Relaxed structures from a DFT study of interstitial Cl in NbO2 (I41/a)

They can include metastable forms and reference structures, such as a clean host or a free molecule. Learned potentials proposed many of the starting structures, and made any amorphous part.

A periodic cell (ClNb32O64, charge +5), relaxed in HSE06 with forces of up to 0.18 eV/Å left:
97
Lattice="-6.8629 -6.8629 -2.9952 -6.8629 6.8629 -2.9952 0 0 -11.981" pbc="T T T"
O -12.016 0.082 -16.484
Nb -8.645 5.077 -15.191
O -10.547 -1.727 -14.954
O -10.12 1.647 -15.026
Nb -8.683 -1.677 -14.854
O -7.108 1.826 -14.893
O -12.001 0.292 -13.697
Nb -8.669 1.866 -13.664
O -5.262 -3.573 -13.582
Nb -5.114 5.032 -13.634
Nb -8.144 -5.264 -13.545
O -8.347 -3.204 -13.518
O -8.48 -0.17 -13.451
O -5.363 0.434 -13.54
O -5.126 3.035 -13.364
O -8.544 3.739 -13.369
Nb -11.983 -1.61 -13.252
Nb -5.043 -1.699 -13.25
Nb -5.293 -5.196 -12.282
Nb -8.497 -1.709 -12.189
Nb -11.912 1.265 -12.009
O -10.019 1.588 -11.979
Nb -5.446 1.636 -11.998
O -7.306 1.755 -11.958
O -2.864 1.955 -11.992
O -3.575 -2.59 -11.928
O -10.394 -1.77 -11.902
O -6.502 5.099 -11.914
O -7.212 -5.175 -11.833
O -6.521 -1.693 -11.819
Nb -8.37 5.147 -11.844
Cl -3.88 -0.257 -11.571
Nb -12.005 -1.614 -10.679
Nb -5.08 -2.218 -10.56
O -8.722 3.661 -10.554
O -8.496 -3.105 -10.494
O -8.545 -0.314 -10.487
O -1.491 -0.29 -10.489
O -5.048 3.181 -10.523
O -5.231 -4.037 -10.436
Nb -8.567 -5 -10.282
O -11.964 0.334 -10.252
Nb -8.643 1.579 -10.328
O -5.596 0.829 -10.224
O -3.007 1.797 -9.061
O -7.059 -5.302 -8.958
O -10.579 -1.712 -8.973
O -3.838 -1.723 -8.974
Nb -4.835 2.031 -8.998
O -6.749 5.171 -8.966
O -6.445 -1.778 -8.94
Nb -8.707 -1.726 -8.86
O -9.986 1.708 -8.943
O -7.458 1.883 -8.938
Nb -5.147 -1.421 -7.595
O -1.838 -0.188 -7.584
O -5.149 0.464 -7.575
O -5.129 -3.91 -7.487
O -8.54 -3.244 -7.461
O -8.54 -0.187 -7.547
O -11.998 0.343 -7.514
O -5.211 3.168 -7.473
O -8.7 3.809 -7.506
Nb -11.991 -1.548 -7.314
Nb -8.701 1.917 -7.339
Nb -8.458 -1.684 -6.2
Nb -1.811 -1.685 -6.195
O -6.441 -1.702 -6.056
O -7.223 1.72 -6.088
O -7.225 -5.129 -6.034
Nb -5.336 -4.964 -6.014
O -10.456 -1.765 -5.971
O -3.868 -1.692 -6.05
O -10.039 1.705 -5.963
O -3.285 1.75 -6.049
O -6.53 5.216 -6.01
Nb -8.396 5.187 -5.865
Nb -5.262 1.793 -5.819
Nb -1.754 1.587 -4.684
O -8.498 3.6 -4.668
O -8.493 -0.305 -4.558
O -5.16 0.248 -4.552
Nb -8.74 -4.925 -4.542
O -5.122 -3.743 -4.515
O -8.457 -3.028 -4.541
O -1.818 -0.322 -4.478
O -5.173 3.283 -4.547
Nb -5.118 -1.743 -4.314
Nb -8.587 1.607 -4.337
O -7.18 -5.178 -3.295
Nb -5.17 1.755 -3.18
O -6.461 -1.66 -3.029
O -3.762 -1.666 -3.017
O -3.164 1.766 -3.001
O -6.66 5.018 -2.964
Nb -5.261 -5.186 -2.835
O -1.757 -0.202 -1.544

A periodic cell (ClNb32O64, charge +4, net moment 1 μB), relaxed in HSE06 with forces of up to 0.14 eV/Å left:
97
Lattice="-6.8629 -6.8629 -2.9952 -6.8629 6.8629 -2.9952 0 0 -11.981" pbc="T T T"
O -12.019 0.088 -16.494
Nb -8.528 5.118 -15.214
O -10.152 1.758 -15.073
O -10.546 -1.74 -14.971
Nb -8.67 -1.68 -14.867
O -7.075 1.761 -14.91
O -11.986 0.298 -13.698
Nb -8.667 1.894 -13.699
O -5.256 -3.57 -13.607
O -8.366 -3.22 -13.559
Nb -5.061 5.011 -13.636
Nb -8.198 -5.265 -13.513
O -8.517 -0.169 -13.491
O -5.101 3.046 -13.455
O -8.621 3.787 -13.46
O -5.138 0.346 -13.441
Nb -5.126 -1.675 -13.276
Nb -11.979 -1.608 -13.256
Nb -5.306 -5.201 -12.281
Nb -8.529 -1.703 -12.21
O -7.29 1.883 -12.169
O -3.611 -2.057 -11.975
Nb -11.823 1.272 -11.993
O -9.969 1.569 -12.012
O -3.013 1.904 -12.048
O -10.402 -1.783 -11.904
Nb -5.26 1.707 -11.935
Nb -8.355 5.108 -11.853
O -6.495 5.094 -11.94
O -7.233 -5.188 -11.83
O -6.58 -1.695 -11.818
Nb -11.992 -1.653 -10.677
Nb -5.122 -2.211 -10.585
O -1.458 -0.308 -10.557
Cl -4.087 0.059 -10.58
O -5.171 -4.028 -10.462
O -8.48 -3.085 -10.478
O -8.584 -0.305 -10.462
O -5.113 3.232 -10.49
O -8.601 3.609 -10.518
O -6.27 0.989 -10.365
Nb -8.187 1.565 -10.429
Nb -8.591 -4.981 -10.286
O -11.935 0.302 -10.241
Nb -4.929 1.865 -9.052
O -7.049 -5.304 -8.996
O -6.431 -1.773 -8.971
O -10.575 -1.739 -8.963
O -9.903 1.707 -8.979
O -3.022 1.896 -9.014
O -3.795 -1.927 -8.872
Nb -8.697 -1.713 -8.871
O -6.729 5.173 -8.949
O -7.389 1.989 -8.726
Nb -5.113 -1.534 -7.595
O -1.832 -0.227 -7.588
O -5.149 0.375 -7.602
O -5.139 -3.928 -7.49
O -8.517 -3.246 -7.48
O -8.526 -0.192 -7.522
O -11.988 0.324 -7.508
Nb -8.853 1.922 -7.46
O -5.144 3.116 -7.549
O -8.751 3.854 -7.455
Nb -11.951 -1.579 -7.326
Nb -8.422 -1.694 -6.216
Nb -1.789 -1.709 -6.2
O -6.43 -1.766 -6.052
O -7.253 1.735 -6.054
O -7.207 -5.149 -6.014
Nb -5.328 -5.017 -6.026
O -10.423 -1.782 -5.983
O -3.854 -1.73 -6.03
O -3.279 1.707 -6.027
O -6.51 5.191 -6.003
O -10.052 1.69 -5.924
Nb -5.341 1.766 -5.868
Nb -8.381 5.179 -5.891
Nb -1.732 1.579 -4.712
O -8.518 -0.317 -4.561
O -5.153 0.217 -4.588
O -5.157 3.243 -4.557
O -8.545 3.623 -4.643
Nb -8.775 -4.942 -4.546
O -5.1 -3.776 -4.528
O -8.483 -3.062 -4.538
O -1.795 -0.335 -4.494
Nb -8.595 1.594 -4.361
Nb -5.091 -1.762 -4.321
O -7.224 -5.177 -3.28
Nb -5.161 1.72 -3.199
O -6.488 -1.662 -3.069
O -3.786 -1.677 -2.999
O -3.141 1.753 -3.035
O -6.597 4.999 -2.947
Nb -5.285 -5.19 -2.833
O -1.805 -0.205 -1.529

A periodic cell (ClNb32O64, charge +3), relaxed in HSE06 with forces of up to 0.16 eV/Å left:
97
Lattice="-6.8629 -6.8629 -2.9952 -6.8629 6.8629 -2.9952 0 0 -11.981" pbc="T T T"
Nb -11.985 -1.528 -16.69
O -11.843 0.514 -16.681
O -7.069 -5.099 -14.996
O -10.702 -1.688 -14.974
O -13.15 -0.572 -15.045
O -10.14 1.66 -14.987
O -7.1 1.741 -14.993
Nb -12.274 1.328 -14.949
Nb -8.716 -1.752 -14.799
O -4.817 3.104 -13.777
Nb -5.175 -1.862 -13.718
Nb -8.619 1.702 -13.664
O -8.793 3.732 -13.613
O -5.18 0.272 -13.523
O -8.752 -3.252 -13.398
O -8.735 -0.25 -13.435
O -5.206 -3.842 -13.283
O -11.888 0.333 -13.299
Cl -6.567 3.919 -12.349
Nb -8.428 -1.733 -12.092
O -3.81 -1.731 -12.062
O -3.273 1.603 -12.071
O -7.242 -5.041 -12.031
O -10.736 -1.764 -12.023
O -6.573 -1.778 -11.999
O -7.221 1.424 -11.984
O -9.945 1.752 -11.988
Nb -1.938 -1.756 -11.922
Nb -11.842 1.717 -11.788
Nb -5.285 1.59 -11.722
Nb -8.46 5.221 -11.749
Nb -1.747 1.665 -10.69
O -1.771 -0.334 -10.56
Nb -5.398 5.181 -10.562
O -5.163 -3.876 -10.542
O -8.678 -3.05 -10.487
O -8.685 -0.394 -10.475
O -5.134 0.076 -10.472
O -12.004 0.156 -10.483
O -8.589 3.564 -10.498
O -5.086 3.134 -10.391
Nb -8.59 -5.002 -10.311
Nb -5.141 -1.979 -10.307
Nb -8.593 1.58 -10.337
O -7.026 -5.105 -9.057
Nb -4.988 1.605 -9.106
O -10.671 -1.759 -8.977
O -6.682 -1.752 -9.023
O -3.1 1.645 -8.968
O -7.058 1.683 -8.959
O -3.609 -1.748 -8.95
O -10.121 1.69 -8.948
Nb -8.661 -1.719 -8.813
O -6.535 5.091 -8.843
Nb -8.589 1.828 -7.685
Nb -5.127 -1.634 -7.628
Nb -5.044 4.99 -7.57
O -1.662 -0.118 -7.467
O -8.525 3.784 -7.472
O -5.198 -3.607 -7.418
O -8.566 -3.258 -7.439
O -8.612 -0.184 -7.442
O -5.172 0.309 -7.437
O -11.996 0.433 -7.449
O -5.134 3.008 -7.441
Nb -12.012 -1.416 -7.343
Nb -5.296 -5.161 -6.204
Nb -8.423 -1.723 -6.156
Nb -1.754 -1.727 -6.208
O -7.213 -5.213 -5.952
O -10.498 -1.69 -6.029
O -6.539 -1.674 -5.955
O -3.702 -1.69 -6.013
O -7.238 1.724 -6.001
O -3.214 1.693 -5.985
O -9.966 1.903 -6.004
O -6.458 5.103 -5.989
Nb -8.446 5.17 -5.972
Nb -5.336 1.726 -5.881
O -5.156 -3.736 -4.702
Nb -1.676 1.596 -4.685
O -8.645 -3.144 -4.515
O -1.604 -0.372 -4.492
O -8.633 -0.318 -4.486
O -5.158 0.342 -4.513
O -5.136 2.968 -4.509
O -8.561 3.851 -4.488
Nb -8.586 -5.018 -4.378
Nb -5.13 -1.794 -4.307
Nb -8.62 1.55 -4.33
O -6.772 -1.755 -3.068
O -3.021 1.542 -3.056
Nb -4.99 -4.71 -3.016
O -3.542 -1.704 -3.011
O -6.615 5.144 -3.03
Nb -4.938 1.636 -2.855
O -1.671 -0.42 -1.491

A periodic cell (ClNb32O64, charge +1), relaxed in HSE06 with forces of up to 0.11 eV/Å left:
97
Lattice="-6.8629 -6.8629 -2.9952 -6.8629 6.8629 -2.9952 0 0 -11.981" pbc="T T T"
O -11.832 0.169 -16.518
Nb -8.587 -2.041 -15.058
Nb -8.547 5.066 -15.077
O -10.509 -1.754 -14.922
O -7.032 1.595 -14.922
O -10.075 1.661 -14.928
Nb -8.571 -4.799 -13.705
Nb -5.082 -1.563 -13.699
Nb -12.038 -1.569 -13.626
Nb -8.554 1.741 -13.62
O -5.189 -3.634 -13.484
O -5.103 3.085 -13.492
O -8.523 3.624 -13.461
O -8.555 -0.394 -13.4
O -12.054 0.322 -13.45
O -5.122 0.323 -13.42
O -8.597 -2.92 -13.27
Nb -5.172 4.972 -13.309
O -3.775 -2.022 -12.289
Nb -5.254 -5.133 -12.153
O -6.434 -1.674 -11.955
O -9.958 1.675 -11.966
O -3.27 1.721 -11.952
O -7.139 -4.938 -11.904
O -10.652 -1.693 -11.924
Nb -8.294 -1.507 -11.882
O -7.204 1.659 -11.949
O -6.67 4.951 -11.897
Nb -11.875 1.718 -11.787
Nb -5.278 1.704 -11.78
O -5.013 -3.745 -10.48
O -8.601 -3.033 -10.53
Nb -4.734 -1.854 -10.54
O -2.93 -1.089 -10.489
Cl -0.761 -0.129 -10.473
O -5.173 0.178 -10.46
O -8.584 3.671 -10.525
O -8.608 -0.281 -10.443
O -12.036 0.184 -10.447
O -5.112 3.223 -10.415
Nb -8.56 -4.999 -10.335
Nb -8.593 1.747 -10.271
O -6.485 -1.731 -9.238
Nb -4.991 1.686 -9.142
O -7.056 -5.135 -9.045
O -10.667 -1.737 -8.98
O -3.064 1.719 -9.029
O -7.064 1.751 -8.96
O -6.521 5.112 -8.97
Nb -1.876 -1.704 -8.87
O -10.117 1.753 -8.948
Nb -8.455 -1.705 -8.795
O -3.998 -1.913 -8.708
Nb -5.147 4.974 -7.659
Nb -8.586 1.895 -7.626
O -8.599 -3.302 -7.503
Nb -5.601 -1.599 -7.515
O -1.669 -0.208 -7.537
O -8.622 -0.088 -7.518
O -12.001 0.32 -7.462
O -5.24 0.274 -7.496
O -5.142 3.068 -7.45
O -8.55 3.852 -7.485
O -5.317 -3.642 -7.424
Nb -11.86 -1.584 -7.444
Nb -8.484 -1.692 -6.29
Nb -5.32 -5.17 -6.148
Nb -1.959 -1.678 -6.121
O -3.239 1.662 -6.077
O -7.23 -5.189 -5.959
O -10.615 -1.745 -6.033
O -3.801 -1.703 -6.015
O -7.198 1.69 -5.993
O -9.915 1.796 -5.966
O -6.457 5.146 -5.981
O -6.556 -1.726 -5.819
Nb -11.859 1.718 -5.811
Nb -5.279 1.68 -5.808
Nb -8.422 5.139 -5.776
O -8.627 -3.075 -4.738
Nb -1.725 1.586 -4.663
O -5.132 0.142 -4.557
O -5.07 -3.761 -4.542
O -8.593 -0.408 -4.488
O -1.671 -0.36 -4.528
O -5.111 3.178 -4.506
O -8.44 3.591 -4.506
Nb -8.57 -5.006 -4.274
Nb -5.113 -1.888 -4.313
Nb -8.562 1.515 -4.323
Nb -4.99 1.664 -3.161
O -6.952 -4.958 -3.097
O -6.467 5.005 -3.113
O -6.668 -1.767 -2.973
O -3.55 -1.676 -3.028
O -3.09 1.634 -2.973
O -1.65 -0.232 -1.402

A periodic cell (ClNb32O64, charge -1), relaxed in HSE06 with forces of up to 0.18 eV/Å left:
97
Lattice="-6.8629 -6.8629 -2.9952 -6.8629 6.8629 -2.9952 0 0 -11.981" pbc="T T T"
O -11.931 0.184 -16.426
O -7.05 1.569 -15.051
O -7.001 -5.153 -15.023
O -10.603 -1.721 -14.996
O -10.072 1.759 -14.979
Nb -8.736 -1.828 -14.841
Nb -5.183 -1.524 -13.687
Nb -8.585 1.523 -13.694
Nb -5.13 5.045 -13.719
O -11.903 0.361 -13.477
O -5.211 0.384 -13.518
O -4.922 3.089 -13.48
Cl -7.482 3.653 -13.502
O -5.126 -3.602 -13.426
O -8.547 -3.309 -13.386
O -8.506 -0.321 -13.395
Nb -12.036 -1.552 -13.278
O -3.818 -1.42 -12.204
Nb -5.289 -5.14 -12.127
Nb -8.362 -1.816 -12.069
Nb -1.791 -1.68 -12.086
O -7.183 -5.191 -11.974
O -10.423 -1.734 -11.978
O -6.443 -1.75 -11.976
O -3.204 1.641 -12.02
O -9.916 1.706 -12.039
O -7.145 1.56 -11.946
Nb -11.847 1.739 -11.807
Nb -5.243 1.713 -11.808
Nb -8.559 5.155 -11.829
O -6.598 5.327 -11.784
Nb -1.68 1.582 -10.687
O -5.191 -3.771 -10.485
O -8.512 -3.133 -10.477
Nb -4.721 -1.885 -10.483
O -8.539 -0.359 -10.494
O -11.976 0.208 -10.452
O -5.061 0.194 -10.485
O -5.119 3.249 -10.52
O -8.593 3.607 -10.532
O -2.884 -2.556 -10.448
O -1.716 -0.299 -10.419
Nb -8.565 -5.059 -10.316
Nb -8.549 1.548 -10.328
O -6.437 -1.718 -9.209
Nb -4.985 1.723 -9.157
O -7.019 -5.228 -9.034
O -10.532 -1.719 -8.956
O -3.088 1.714 -8.967
O -10.086 1.767 -8.995
O -7.034 1.784 -8.987
O -6.658 5.147 -8.947
Nb -8.472 -1.725 -8.785
O -3.959 -1.496 -8.738
Nb -8.565 1.825 -7.683
Nb -5.073 5.014 -7.644
O -5.208 -3.586 -7.493
O -8.519 -3.339 -7.482
Nb -5.545 -1.52 -7.494
O -1.76 -0.212 -7.49
O -11.92 0.405 -7.497
O -5.114 3.1 -7.464
O -8.591 3.788 -7.474
Nb -11.931 -1.514 -7.411
O -8.556 -0.107 -7.445
O -5.3 0.377 -7.446
Nb -5.26 -5.121 -6.165
Nb -8.434 -1.749 -6.237
Nb -1.928 -1.746 -6.144
O -7.171 -5.177 -5.994
O -10.469 -1.684 -6.041
O -3.817 -1.711 -6
O -3.236 1.705 -6.023
O -9.939 1.757 -5.99
O -7.205 1.755 -5.963
O -6.48 5.147 -5.992
O -6.507 -1.724 -5.798
Nb -11.839 1.739 -5.803
Nb -5.277 1.749 -5.795
Nb -8.415 5.112 -5.817
Nb -1.687 1.545 -4.68
O -5.117 -3.769 -4.487
O -8.59 -3.143 -4.525
O -8.627 -0.387 -4.515
O -1.72 -0.391 -4.484
O -5.114 0.195 -4.534
Nb -8.572 1.491 -4.365
O -5.183 3.264 -4.449
O -8.533 3.643 -4.435
Nb -8.542 -5.06 -4.336
Nb -5.122 -1.857 -4.282
Nb -4.946 1.718 -3.153
O -6.708 -1.741 -3.059
O -6.616 5.444 -3.127
O -3.604 -1.726 -2.961
O -3.054 1.655 -3.026
O -1.672 -0.21 -1.592

A periodic cell (ClNb32O64, net moment 1 μB), relaxed in HSE06:
97
Lattice="-6.8629 -6.8629 -2.9952 -6.8629 6.8629 -2.9952 0 0 -11.981" pbc="T T T"
O -11.947 0.176 -16.437
O -10.612 -1.729 -14.997
O -10.137 1.755 -14.959
Nb -8.729 -1.821 -14.817
Nb -5.198 -1.541 -13.697
Nb -8.61 1.599 -13.698
Nb -5.156 5.031 -13.663
O -5.169 -3.614 -13.456
O -8.47 -0.318 -13.487
O -11.93 0.355 -13.468
O -5.182 0.354 -13.504
O -4.906 3.062 -13.464
Cl -7.439 3.649 -13.476
O -8.525 -3.302 -13.373
Nb -12.008 -1.55 -13.296
Nb -5.283 -5.15 -12.151
O -3.837 -1.511 -12.189
Nb -8.351 -1.769 -12.101
O -7.195 -5.194 -11.961
O -10.41 -1.722 -11.973
Nb -1.832 -1.726 -11.974
O -3.184 1.596 -12.03
O -9.941 1.684 -11.994
O -6.432 -1.741 -11.939
O -7.139 1.548 -11.924
Nb -11.848 1.719 -11.796
Nb -5.244 1.692 -11.817
Nb -8.517 5.175 -11.828
O -6.559 5.352 -11.821
Nb -1.664 1.615 -10.703
O -5.214 -3.756 -10.465
O -8.502 -3.091 -10.45
Nb -4.749 -1.907 -10.477
O -8.527 -0.357 -10.468
O -5.053 0.179 -10.465
O -5.123 3.244 -10.543
O -8.57 3.621 -10.544
O -2.873 -2.582 -10.412
O -1.728 -0.295 -10.436
O -11.982 0.189 -10.422
Nb -8.558 -5.016 -10.333
Nb -8.54 1.56 -10.319
Nb -4.973 1.735 -9.17
O -6.426 -1.71 -9.086
O -7.039 -5.224 -9.022
O -10.519 -1.714 -8.96
O -3.077 1.732 -8.975
O -10.075 1.769 -8.986
O -7.029 1.802 -8.97
O -6.653 5.137 -8.963
Nb -8.6 -1.716 -8.807
O -3.909 -1.509 -8.716
Nb -8.56 1.825 -7.669
Nb -5.082 5.021 -7.676
O -5.195 -3.606 -7.48
O -8.538 -3.298 -7.458
Nb -5.425 -1.498 -7.483
O -1.748 -0.205 -7.477
O -11.905 0.374 -7.525
O -5.267 0.395 -7.456
O -5.104 3.121 -7.457
O -8.585 3.813 -7.47
Nb -11.962 -1.53 -7.351
O -8.539 -0.134 -7.443
Nb -5.265 -5.128 -6.158
Nb -8.495 -1.721 -6.183
Nb -1.896 -1.737 -6.175
O -7.195 -5.212 -6.004
O -10.487 -1.699 -5.974
O -3.799 -1.719 -6.019
O -3.232 1.708 -6.039
O -9.947 1.762 -6.002
O -7.201 1.768 -5.976
O -6.494 5.152 -5.993
O -6.521 -1.719 -5.871
Nb -8.397 5.151 -5.928
Nb -11.846 1.727 -5.818
Nb -5.286 1.755 -5.803
Nb -1.709 1.595 -4.689
O -5.098 0.19 -4.562
O -5.129 -3.771 -4.505
O -8.589 -3.154 -4.538
O -8.622 -0.356 -4.483
O -1.716 -0.402 -4.49
O -5.141 3.276 -4.484
O -8.529 3.765 -4.526
Nb -8.561 -5.044 -4.381
Nb -5.13 -1.852 -4.305
Nb -8.579 1.552 -4.325
Nb -4.996 1.709 -3.153
O -7.015 -5.209 -3.098
O -6.708 -1.773 -3.091
O -6.994 1.572 -3.07
O -6.636 5.423 -3.105
O -3.633 -1.742 -2.977
O -3.05 1.624 -3.029
O -1.712 -0.342 -1.576

A periodic cell (ClNb32O64, charge +2, net moment 1 μB), relaxed in HSE06 with forces of up to 0.20 eV/Å left:
97
Lattice="-6.8629 -6.8629 -2.9952 -6.8629 6.8629 -2.9952 0 0 -11.981" pbc="T T T"
O -11.817 0.186 -16.517
Nb -8.571 -2.056 -15.051
O -10.069 1.691 -14.964
O -7.064 1.664 -14.951
O -10.48 -1.733 -14.925
Nb -8.546 5.052 -14.82
Nb -8.603 -4.781 -13.724
Nb -5.075 -1.566 -13.681
Nb -12.028 -1.577 -13.646
Nb -8.576 1.545 -13.648
O -5.188 -3.623 -13.464
O -12.047 0.314 -13.462
O -5.076 3.084 -13.509
O -8.56 -0.413 -13.371
O -5.157 0.327 -13.423
O -8.686 3.552 -13.444
O -8.584 -2.909 -13.278
Nb -5.121 4.971 -13.339
O -3.763 -1.996 -12.241
Nb -5.264 -5.125 -12.148
O -9.973 1.656 -11.966
O -7.217 1.712 -11.98
O -3.281 1.709 -11.985
O -6.642 4.953 -11.975
O -7.155 -4.944 -11.903
O -10.631 -1.697 -11.936
O -6.444 -1.694 -11.936
Nb -8.303 -1.586 -11.769
Nb -11.881 1.711 -11.786
Nb -5.291 1.711 -11.787
O -5.03 -3.744 -10.48
O -8.608 -3.081 -10.52
Nb -4.755 -1.852 -10.524
O -2.955 -0.946 -10.483
Cl -0.74 -0.057 -10.489
O -5.207 0.19 -10.47
O -8.611 3.772 -10.5
O -8.59 -0.249 -10.438
O -12.029 0.181 -10.435
O -5.112 3.236 -10.414
Nb -8.599 1.844 -10.321
O -6.474 -1.729 -9.236
O -7.069 -5.182 -9.054
Nb -1.816 -1.753 -9.097
Nb -5.005 1.692 -9.144
O -3.079 1.719 -9.051
O -10.651 -1.729 -8.969
O -10.108 1.765 -8.969
O -7.082 1.772 -8.978
O -6.51 5.131 -8.956
Nb -8.456 -1.706 -8.824
O -3.983 -1.915 -8.734
Nb -5.119 4.983 -7.669
O -1.721 -0.307 -7.589
Nb -8.596 1.853 -7.648
O -8.585 -3.311 -7.503
Nb -5.577 -1.6 -7.519
O -8.611 -0.096 -7.518
O -11.999 0.318 -7.454
O -5.251 0.283 -7.496
O -5.319 -3.644 -7.434
Nb -11.869 -1.577 -7.444
Nb -1.708 1.694 -7.367
O -5.135 3.079 -7.447
O -8.518 3.856 -7.416
Nb -8.469 -1.704 -6.292
Nb -5.322 -5.163 -6.144
O -3.242 1.645 -6.066
O -7.224 -5.197 -5.952
O -10.59 -1.738 -6.048
O -3.781 -1.686 -5.999
Nb -1.936 -1.651 -5.989
O -7.211 1.719 -5.987
O -9.915 1.822 -5.973
O -6.434 5.131 -5.974
O -6.543 -1.729 -5.828
Nb -11.872 1.736 -5.809
Nb -5.289 1.691 -5.809
Nb -8.394 5.127 -5.807
O -8.618 -3.089 -4.747
Nb -1.725 1.609 -4.68
O -5.152 0.15 -4.56
O -5.064 -3.748 -4.549
O -8.583 -0.402 -4.505
O -5.11 3.183 -4.493
O -8.458 3.735 -4.49
O -1.625 -0.368 -4.398
Nb -8.572 1.481 -4.358
Nb -8.576 -4.998 -4.296
Nb -5.104 -1.874 -4.296
Nb -4.991 1.661 -3.157
O -6.956 -4.945 -3.114
O -6.455 5.015 -3.051
O -6.664 -1.745 -2.963
O -3.548 -1.679 -3.015
O -3.097 1.613 -2.979
O -1.641 -0.381 -1.449

A periodic cell (ClNb32O64, charge +6, net moment 1 μB), relaxed in HSE06 with forces of up to 0.14 eV/Å left:
97
Lattice="-6.8629 -6.8629 -2.9952 -6.8629 6.8629 -2.9952 0 0 -11.981" pbc="T T T"
O -12.004 0.081 -16.482
Nb -8.532 5.179 -15.21
O -10.14 1.775 -15.073
O -10.544 -1.755 -14.985
Nb -8.679 -1.716 -14.871
O -7.106 1.779 -14.924
O -11.927 0.296 -13.685
Nb -8.669 1.806 -13.68
Nb -5.05 5.008 -13.657
O -5.237 -3.582 -13.599
O -8.393 -3.25 -13.553
Nb -8.209 -5.255 -13.488
O -8.514 -0.16 -13.532
O -8.626 3.83 -13.48
O -5.162 0.361 -13.439
O -5.132 3.053 -13.442
Nb -5.124 -1.67 -13.317
Nb -11.965 -1.625 -13.258
Nb -5.318 -5.21 -12.275
Nb -8.511 -1.718 -12.254
O -3.028 1.908 -12.061
O -7.341 1.954 -12.14
O -3.607 -2.011 -11.997
Nb -11.845 1.279 -11.982
Nb -8.338 4.996 -11.988
O -6.498 5.089 -11.952
O -10.389 -1.755 -11.917
O -9.899 1.58 -11.916
Nb -5.287 1.717 -11.918
O -7.236 -5.223 -11.798
O -6.564 -1.7 -11.845
O -8.457 -3.078 -10.66
Nb -11.982 -1.684 -10.687
Nb -5.117 -2.208 -10.606
Cl -4.097 0.071 -10.573
O -5.119 -4.025 -10.466
O -1.474 -0.335 -10.492
O -5.141 3.218 -10.501
O -8.551 3.893 -10.483
O -8.543 -0.407 -10.437
O -6.319 0.935 -10.403
Nb -8.266 1.43 -10.44
Nb -8.6 -4.997 -10.247
O -11.896 0.289 -10.244
O -6.984 -5.303 -8.972
Nb -8.668 -2.056 -9.011
O -10.513 -1.851 -8.981
O -6.444 -1.872 -8.976
O -9.838 1.675 -8.999
Nb -4.981 1.829 -9.044
O -6.732 5.223 -8.977
O -3.803 -1.927 -8.9
O -3.053 1.859 -8.947
O -7.373 1.973 -8.745
Nb -8.586 -5.025 -7.739
Nb -5.102 -1.586 -7.605
O -5.191 0.326 -7.612
O -5.191 3.119 -7.559
O -5.107 -3.937 -7.477
O -8.507 -0.429 -7.537
O -1.819 -0.401 -7.547
O -11.982 0.31 -7.519
Nb -8.791 1.993 -7.47
O -8.771 3.901 -7.497
O -8.483 -3.066 -7.304
Nb -11.952 -1.604 -7.334
O -7.307 1.688 -6.083
O -7.207 -5.137 -6.034
Nb -5.337 -5.046 -6.017
O -10.419 -1.757 -6.018
O -6.434 -1.758 -6.014
O -3.864 -1.71 -6.018
Nb -8.386 -1.499 -6.043
Nb -1.794 -1.515 -5.994
O -10.024 1.667 -5.957
O -3.36 1.701 -6.034
O -6.536 5.217 -6.046
Nb -5.305 1.736 -5.866
Nb -8.386 5.238 -5.871
O -5.223 3.25 -4.585
O -8.541 3.67 -4.634
Nb -8.783 -4.93 -4.546
O -5.079 -3.792 -4.523
O -8.484 -3.035 -4.549
O -8.507 -0.309 -4.514
O -1.815 -0.278 -4.522
O -5.205 0.215 -4.542
Nb -8.608 1.719 -4.368
Nb -5.102 -1.785 -4.322
O -7.233 -5.182 -3.264
Nb -5.158 1.731 -3.193
O -6.504 -1.695 -3.068
O -3.148 1.783 -3.051
O -3.768 -1.666 -3.011
O -6.604 5.04 -2.946
Nb -5.287 -5.202 -2.836
O -1.798 -0.159 -1.534
